Calculated properties

Task: estimate the r2SCAN result for HfSH2 in R3m.
Answer: volume 10.9 Å³/atom

Task: estimate the HSE06 result for 10H-ZnS (-1.6% biaxial strain in the (0001) plane).
Answer: calculated band gap 3.44 eV
In the lab, unstrained ZnS (phase not stated) shows a band gap of 3.68 eV (300 K, direct).

Task: estimate the r2SCAN result for GaAl4N2As3 in R3m (-0.75% biaxial strain in the (0001) plane).
Answer: volume 17.3 Å³/atom

Q: What does PBEsol give for TiPtNiZn in F222?
A: The volume is 13.3 Å³/atom.

Q: What does HSE12 give for HfRhPdAg in Pmmm?
A: The lowest optical phonon at the zone centre (negative if imaginary) is 99.57 cm⁻¹.

Q: What does LDA give for Ta2O5 in Cmmm (at 4.5 GPa)?
A: The calculated smallest direct gap is 2.748 eV.
Measurements on Ta2O5 (Amm2) at ambient pressure find a band gap of 4.0 eV (powder, diffuse reflectance).

Q: What does HSE03+SOC give for La2CCl in R-3m?
A: The volume is 23.6 Å³/atom.
Experiment gives it a volume of 23.54 Å³/atom (diffraction).

Q: What does PBEsol give for pyrite-type MgO2?
A: The energy of formation is -1.82 eV/atom.
In experiments on MgO2 (Pa-3), the formation enthalpy is -148.9 kcal/mol (298 K).

Task: estimate the r²SCAN+rVV10 result for TiRuPtCu in Pmmm.
Answer: volume 13.7 Å³/atom

Q: What does PBEsol give for ordered Sn0.2Ge0.8 in R3m?
A: The density of states within about 0.2 eV of the Fermi level is 0.055 states/eV per atom.

Q: What does PBEsol give for Zr3AuN in Pm-3m?
A: The density of states within about 0.2 eV of the Fermi level is 0.683 states/eV per atom, the shear modulus (Hill average) is 76.41 GPa, the Young's modulus (Hill average) is 199.9 GPa, the elastic constant C11 is 319.1 GPa, the elastic constant C12 is 100.7 GPa and the elastic constant C44 is 59.96 GPa.

Q: What does MACE-MPA-0 (machine-learned potential) give for MnGa in P213?
A: The volume is 14.5 Å³/atom.

Task: estimate the r²SCAN+SOC result for Rb2SnH6 in Fm-3m.
Answer: hole mass (harmonic mean over directions) 1.089 m_e

Q: What does r²SCAN+rVV10 give for Cu2CrS4 in P-42m (-1% biaxial strain in the (001) plane) (remark: doubtful)?
A: The lowest optical phonon at the zone centre (negative if imaginary) is 96.94 cm⁻¹.

Q: What does AM05 give for AgZnGe in F-43m?
A: The lowest optical phonon at the zone centre (negative if imaginary) is 123.5 cm⁻¹.

Task: estimate the PET-OMat-S (machine-learned potential) result for AlGaN2 in P-4m2 (4 + 4 superlattice).
Answer: mean lattice thermal conductivity at 300 K 90.31 W/(m K), lattice thermal conductivity across the c axis at 300 K 110.5 W/(m K), lattice thermal conductivity along the c axis at 300 K 49.84 W/(m K) and mean lattice thermal conductivity at 300 K with a single isotope of each element 98.50 W/(m K)

Q: What does r²SCAN+SOC give for In4As3Sb in R3m (-1% biaxial strain in the (0001) plane)?
A: The energy relative to the unstrained cell is 2.126 meV/atom and the mean in-plane stress, positive in tension is -1.147 GPa.

Q: What does LDA (VWN) give for BaAg2GaGe in I-4m2?
A: The density of states within about 0.2 eV of the Fermi level is 0.540 states/eV per atom.

Task: estimate the PET-OMAD-S (machine-learned potential) result for tetragonal PbTiO3 (+2.25% shear strain between [001] and [100]).
Answer: energy relative to the unstrained cell 1.097 meV/atom and shear stress 1.238 GPa

Task: estimate the HSE06 result for RhPt2Sn2 in P-3m1 (on the lattice of RhPt2Ga2) (remark: without LO-TO splitting).
Answer: top optical phonon 268 cm-1

Q: What does RPA@r²SCAN give for wurtzite GaP in P63mc?
A: The energy relative to the zinc blende structure is 8.18 meV/atom.

Q: What does LAK give for MgNb2Ti in P4/mmm?
A: The energy of formation is 0.11 eV/atom.

Task: estimate the HSE06 result for Sr2Ir2AlSi in P4mm (-4.5% biaxial strain in the (001) plane).
Answer: density of states within about 0.2 eV of the Fermi level 0.565 states/eV per atom

Task: estimate the LDA result for NaFeO3 in R-3c (remark: not the ground state).
Answer: net moment 0.00 μB/atom